formula & space group & case & method & remark & result & lab value \\
\hline
β-Ge3N4 & P63/m & neutral Ge vacancy, 28-atom cell & DFT-LDA & doubtful & maximum site-projected spin moment 0.689 Bohr magnetons & - \\
CsCrS$_2$ & R$\bar{3}$m & - & hybrid DFT (HSE06) & - & maximum site-projected spin moment 2.956 Bohr magnetons & - \\
LiCu$_2$F$_5$ & Cmcm & (001)-oriented surface, 14.6 Å film & DFT (r2SCAN) & - & maximum site-projected spin moment 0.767 Bohr magnetons & - \\
Y$_2$TaNbO$_8$ & C2 & F$_{O}$ (site 4 of 4), 1 in 16 & DFT (PBEsol) & doubtful & maximum site-projected spin moment 0.257 Bohr magnetons & - \\
CuZn$_2$As$_2$O$_8$ & P$\bar{1}$ & (001)-oriented surface, 18.8 Å film & DFT (r2SCAN) & - & maximum site-projected spin moment 0.688 Bohr magnetons & - \\
tolbachite (copper(II) chloride) & - & freestanding sheet, 3 layers & LDA (VWN) & - & maximum site-projected spin moment 0.000 Bohr magnetons & - \\
ε-iron monosilicide & P2$_1$3 & Co$_{Fe}$, 12.5% Co & DFT (PBEsol) & - & maximum site-projected spin moment 0.202 Bohr magnetons & - \\
BaEuO$_2$ & P4/mmm & - & hybrid DFT (HSE06) & - & maximum site-projected spin moment 6.831 Bohr magnetons & - \\
TiNbO$_4$ & P$\bar{4}$2$_1$m & - & DFT (r2SCAN) & - & maximum site-projected spin moment 0.404 Bohr magnetons & - \\
ScAlN2 & P3m1 & C substituting for N (next to 3 Al and 1 Sc), 1 in 18 & DFT (PBE) & - & maximum site-projected spin moment 0.323 Bohr magnetons & - \\
Ruddlesden-Popper Sr$_2$MnO$_4$ & - & (001)-oriented surface, 6.3 Å film & DFT (PBE) & not the ground state & maximum site-projected spin moment 2.636 Bohr magnetons & - \\
chromium silicon telluride (CrSiTe$_3$) & - & freestanding sheet & DFT (PBE) & - & maximum site-projected spin moment 3.167 Bohr magnetons & - \\
chromium(III) chloride (CrCl$_3$) & - & freestanding sheet & DFT (r2SCAN) & - & maximum site-projected spin moment 2.784 Bohr magnetons & - \\
double perovskite barium nickel tungstate & - & - & PBEsol0 & - & maximum site-projected spin moment 1.735 Bohr magnetons & ordered moment = 2.3 μB (perovskite, for Ni, neutron diffraction) \\
TiVO$_4$ & Cmmm & (100)-oriented surface, 12.8 Å film & hybrid DFT (HSE06) & doubtful: differences from other cells or methods may come from unequal k-meshes, smearings or other settings & maximum site-projected spin moment 0.757 Bohr magnetons & - \\
GeAsSe & - & In$_{Ge}$ (site 2 of 2) in a sheet, 1 in 8 & DFT-LDA & - & maximum site-projected spin moment 0.051 Bohr magnetons & - \\
Mn$_2$FeCo$_3$P$_3$ & Amm2 & - & DFT (PBEsol) & - & maximum site-projected spin moment 2.654 Bohr magnetons; enthalpy of mixing ΔH$_{mix}$ from the P$\bar{6}$2m end members MnCoP and FeCoP -4.370 meV atom⁻¹ & - \\
ilmenite-type nickel titanate & - & (0001)-oriented surface, 4.5 Å film & DFT (r2SCAN) & not the ground state & maximum site-projected spin moment 1.614 Bohr magnetons & - \\
strontium titanate (SrTiO$_3$) & P4/mmm & neutral V$_{O}$ (site 1 of 2), under +1.5% of biaxial strain in the (001) plane, 30-atom cell & PBEsol+U & - & maximum site-projected spin moment 0.403 Bohr magnetons & - \\
gamma-HMnO2 & P21/c & - & DFT (r2SCAN) & - & maximum site-projected spin moment 3.207 Bohr magnetons & - \\
Cr$_2$O$_2$BrCl & - & freestanding sheet & revPBE & - & maximum site-projected spin moment 2.401 Bohr magnetons & - \\
LiNbO3-type GaFeO$_3$ & R3c & - & DFT (PBEsol) & not the ground state & maximum site-projected spin moment 3.999 Bohr magnetons & GaFeO3 (Pna21): ordered moment = 3.9 μB (for Fe, Fe1 site) \\
manganese sulfide (MnS) & Cmc2$_1$ & - & r2SCAN+rVV10 & - & maximum site-projected spin moment 4.076 Bohr magnetons & MnS (α, Fm-3m): ordered moment = 5 μB (for Mn, low temperature, neutron diffraction) \\
calcite-type indium borate & - & neutral V$_{B}$, 40-atom cell & DFT (r2SCAN) & doubtful & maximum site-projected spin moment 0.797 Bohr magnetons & - \\
Ni$_6$MnO$_8$ & R$\bar{3}$m & neutral Mn$_{Ni}$ (site 2 of 2), 30-atom cell & PBEsol+U & - & maximum site-projected spin moment 4.424 Bohr magnetons & - \\
Cs$_3$CoF$_6$ & Fm$\bar{3}$m & - & DFT (PBEsol) & not the ground state & maximum site-projected spin moment 3.174 Bohr magnetons & - \\
NiSnBr$_6$ & R3 & freestanding sheet, 1 layer & HSEsol & - & maximum site-projected spin moment 1.576 Bohr magnetons & - \\
BaSr$_2$Ti$_3$O$_9$ & P4/mmm & neutral O$_{i}$, 30-atom cell & PBEsol+U & doubtful: the cell's symmetry or starting geometry may have kept it from a lower structure & maximum site-projected spin moment 1.125 Bohr magnetons & - \\
magnesium pyroborate (Mg$_2$B$_2$O$_5$) & P$\bar{1}$ & Ga$_{Mg}$ (site 2 of 2), 12.5% Ga & DFT (PBE) & doubtful & maximum site-projected spin moment 0.418 Bohr magnetons & - \\
NaCrS2 & R-3m & under -3% of biaxial strain in the (0001) plane & PBE+U & - & maximum site-projected spin moment 3.167 Bohr magnetons & unstrained NaCrS2 (R-3m): ordered moment = 2.48 μB (for Cr, powder neutron diffraction) \\
CrFeBr6 & R3 & sheet, 2 layers & DFT-LDA & not the ground state & maximum site-projected spin moment 3.723 Bohr magnetons & - \\
potassium arsenide (K$_3$As) & P6$_3$/mmc & Se$_{As}$, 1 in 6 & hybrid DFT (HSE06) & - & maximum site-projected spin moment 0.007 Bohr magnetons & - \\